Crystal; Space group; Case; Functional; Remark; Result; observed
CdCl2-type CoCl2; -; 2D form, 2-layer-thick film; rev-vdW-DF2; -; cleavage energy 0.2 J/m2; -
Sc2AlN3; I4/mmm; (110) surface, 8.8 Å film; r²SCANh; -; calculated smallest direct gap 1.851 eV; -
FeRu; Fd-3m; (001) surface, 3.7 Å film; optB88-vdW; not the ground state; surface energy 2.8 J/m2; -
SnGe; Pmm2; -; PBEsol; -; density of states within about 0.2 eV of the Fermi level 0.089 states/eV per atom; -
TaVO5; P21/m; nitrogen substitutional on oxygen (N_O) (site 2 of 5), N doping level: 10%; r2SCAN; -; calculated gap between filled and empty levels 0.000 eV; -
BiSbSe2Te; C2/m; -; PBE+D3(BJ); -; volume 29 Å³/atom; -
Cd7S5Te2; R3m; neutral missing cadmium atom (VCd) (site 2 of 7), calculated in a cell of 42 atoms; LDA; -; "mean outward shift of the defect site's first shell of neighbours -0.180 Å; largest shift of a host atom 0.511 Å"; -
NbAlMo; P3m1; -; PBEsol; -; calculated band gap 0.0 eV; -
BaPbSn2O6; Amm2; F substituting for O (6-fold site), 8.33% F; r2SCAN; -; "lattice constant a 8.472 Å; lattice constant b 5.864 Å; lattice constant c 5.898 Å; mean distance from the doped site to its 2 nearest neighbours 2.280 Å; change in volume per atom 5.244 %"; -
A15 V3Al; -; cadmium substitutional on aluminum (Cd_Al), 1/8 substitution; SevenNet-l3i5 (machine-learned potential); -; substitution energy 1.5 eV; -
HgZnSeTe; Pmm2; bromine substitutional on tellurium (BrTe), 1/8 substitution; LDA; doubtful: it includes the strain energy of another functional's geometry; substitution energy -0.2 eV; -
fcc Al; -; -; PBEsol; -; volume 16 Å³/atom; volume = 16.41 Å³/atom (diffraction)
Ti2Sb; I4/mmm; -; PBE; -; volume 19 Å³/atom; -
wurtzite ZnSe; P63mc; (10-10) surface, 13.8 Å film; PBE+D3(BJ); doubtful: it includes the strain energy of another functional's geometry; surface energy 0.5 J/m2; ZnSe (F-43m): surface energy = 0.6 J/m² ((110) face, fracture energy, fracture experiments)
RbAsF6; R-3; neutral interstitial oxygen (O_i), calculated in a cell of 24 atoms; HSE06@PBE; -; "calculated widest gap near the Fermi level 6.577 eV; calculated gap between filled and empty levels 6.577 eV"; -
(001) ZnSnSb2 surface; P-4m2; 4.7 Å thick film; PBE+D3(BJ); doubtful; work function 4.4 eV; -
SbSeI; Pnma; -; PBE+D3(BJ); -; energy of formation -0.5 eV/atom; formation enthalpy = -22.3 kcal/mol (vapour pressure measurement)
PtAsCu6; Fm-3m; cadmium substitutional on platinum (CdPt), 1/4 substitution; PET-OMat-S (machine-learned potential); -; substitution energy 1.2 eV; -
W3MoSe8; Pmm2; neutral W vacancy (site 1 of 3), 24-atom cell; PBE; doubtful: the moment doesn't fit the electron count, so bands are partly filled on this k-mesh; "net spin moment of the cell 0.750 μB; largest spin moment on one atom 0.099 μB"; -
ordered ZnS0.5Te0.5; R3m; -; Stillinger-Weber (force field); -; volume 24 Å³/atom; -
(001) RhNi2Al3 surface; C2/m; 18.7 Å thick film; PBE; -; density of states within about 0.2 eV of the Fermi level 0.480 states/eV per atom; -
(100) TiNbO4 surface; Cmmm; 6.6 Å thick film; LDA; -; density of states within about 0.2 eV of the Fermi level 0.469 states/eV per atom; -
Ni2Ag3; C2/m; -; revPBE; doubtful: it includes the strain energy of another functional's geometry; energy of formation 0.2 eV/atom; -
Nb2SeS3Br4; Cm; 2D form, 3-layer-thick film; optB88-vdW; -; calculated smallest direct gap 1.280 eV; -